Calculations on NiCo3Si8 in Cmmm (pressure: 16 GPa) with GFN1-xTB (tight binding) yield a volume per atom of 13 Å^3/atom.
With PET-OMat-S (machine-learned potential), we obtain for Be2BVO6 in R3 a lowest Γ-point phonon frequency excluding acoustic modes (imaginary reported as negative) of 167.0 cm^-1.
With PBEsol, we obtain for CdNi2Ru in Fm-3m a magnetic moment per atom of 0.5 μB/atom.
With HSEsol, we obtain for NbCsSe3 in Pm-3m a theoretical energy gap of 0.0 eV.
Measurements on unstrained AlN (P63mc) find a volume of 10.43 Å³/atom (diffraction). Calculations on rock-salt aluminium nitride (-1% strain applied along the [111] axis) with PBEsol yield a volume per atom of 8 Å^3/atom.
With GFN1-xTB (tight binding), we obtain for WNbS2Se2 in P-6m2 (+1.5% strain applied along the [0001] axis) a near-Fermi-level density of states (DOS, window half-width ≈ 0.2 eV) of 0.833 states/eV per atom, a strain energy Es of 1.021 meV atom⁻¹ and a uniaxial stress (+ tensile, − compressive) of 1.080 GPa.
With PET-OMat-S (machine-learned potential), we obtain for rock-salt hafnium(III) nitride ((001) biaxial strain, ε = -1.6%) (remark: without LO-TO splitting) a top zone-centre optical mode of 518 cm^-1.
Calculations on calcium hydride chloride in P4/nmm (cell parameters taken from SrHCl) with RPBE yield a lowest Γ-point phonon frequency excluding acoustic modes (imaginary reported as negative) of 25.44 cm^-1, a relative permittivity εr (electronic contribution, averaged over directions) of 3.350, a direction-averaged n(0) of 1.830 and a linear birefringence (e-ray index minus o-ray index) of -0.059.
With rev-vdW-DF2, we obtain for Ge2As2Te5 in P-3m1 (-3% biaxial strain in the (0001) plane) a strain energy Es of 14.47 meV atom⁻¹ and a mean biaxial stress (tension positive) of -2.904 GPa.
With PBE, we obtain for NaMg14Nb in P-6m2 (+1.5% biaxial strain in the (11-20) plane) a near-Fermi-level density of states (DOS, window half-width ≈ 0.4 eV) of 0.543 states/eV per atom.
Calculations on Sc3SbSe3Te3 in Pm with PBE+rVV10L yield a theoretical smallest valence-to-conduction band gap at the same k-point of 0.866 eV.
With revPBE, we obtain for GaScAs2O8 in P-4 an electron effective mass of 0.92 m_0.